First-principles data

PET-OMAD-S (machine-learned potential) gives Ba2BiSbO6 in P4/mmm, #123 a volume of 15.8 Å³ per atom. As measured, Ba2BiSbO6 (R-3) has a volume of 15.66 Å³/atom (diffraction).